First-principles data

r2SCAN run on Ho(SO4)(OH) (P21/c) finished: average volume per atom = 10.9 Å³ per atom [expt.: volume = 10.91 Å³/atom (100 K, diffraction)]
r2SCAN run on MnAl5 (P-62m) finished: average volume per atom = 14.9 Å³ per atom
r2SCAN run on Sr2RhSbO6 (No. 14) finished: average volume per atom = 12.6 Å³ per atom
r²SCAN+rVV10 run on C24H24N2O2 (No. 2) finished: average volume per atom = 8.8 Å³ per atom
r2SCAN run on Cu8TeS5 (No. 216) finished: average volume per atom = 17.2 Å³ per atom
r2SCAN run on RbAgRhF6 (P312) finished: average volume per atom = 18.9 Å³ per atom
r2SCAN run on CoRh2Se6 (No. 12) finished: average volume per atom = 18.6 Å³ per atom
r²SCAN+rVV10 run on Ta2MoTe6 (No. 8) finished: average volume per atom = 26.7 Å³ per atom
r²SCAN+rVV10 run on YInBi (No. 139) finished: average volume per atom = 28.1 Å³ per atom
r2SCAN run on Ta3As (I-4) finished: average volume per atom = 17.1 Å³ per atom [expt.: Ta3As (C2/c): volume = 17.00 Å³/atom (diffraction)]
r2SCAN run on AgScS2 (No. 166) finished: average volume per atom = 19.4 Å³ per atom
r²SCAN+rVV10 run on Cs2InCmI6 (No. 225) finished: average volume per atom = 50.0 Å³ per atom
r2SCAN run on Rb2Ag(SCN)3 (No. 14) finished: average volume per atom = 23.1 Å³ per atom
r2SCAN run on Bi3O4Cl (P4/mmm) finished: average volume per atom = 17.5 Å³ per atom [expt.: Bi3O4Cl (C2/c): volume = 18.66 Å³/atom (293 K, diffraction)]
r²SCAN+rVV10 run on PtPTe (No. 60) finished: average volume per atom = 22.8 Å³ per atom
r2SCAN run on Ag3Ga4 (No. 2) finished: average volume per atom = 17.5 Å³ per atom
r²SCAN+rVV10 run on C10H10Br2CdN2 (Pnnm) finished: average volume per atom = 12.0 Å³ per atom
r2SCAN run on Cs2CmF6 (No. 164) finished: average volume per atom = 20.6 Å³ per atom
r²SCAN+rVV10 run on CeI2F (No. 194) finished: average volume per atom = 30.5 Å³ per atom
r2SCAN run on SrZnIn2 (Cmcm) finished: average volume per atom = 26.0 Å³ per atom
r²SCAN+U run on Mn3Cr2Ti(PO4)6 (P1) finished: average volume per atom = 11.8 Å³ per atom
r2SCAN run on Sr8Au2P (No. 2) finished: average volume per atom = 43.1 Å³ per atom
r2SCAN run on LaLuNi2Si4 (Amm2) finished: average volume per atom = 16.7 Å³ per atom
r2SCAN run on Ca2AuP (No. 11) finished: average volume per atom = 23.6 Å³ per atom